{"formula": "orthorhombic perovskite barium metaplumbate", "xc": "DFT (r2SCAN)", "cell parameter a [Å]": 6.053, "lattice constant b [Å]": 8.547, "unit-cell parameter c [Å]": 6.128, "observed": "a = 6.007, b = 8.476, c = 6.063 Å (diffraction, on the paper's own axes)"}
{"formula": "L11 silver antimony telluride", "xc": "DFT (r2SCAN)", "cell parameter a [Å]": 4.335, "unit-cell parameter c [Å]": 20.87, "observed": "a = 4.295, c = 21.073 Å (neutron powder diffraction)"}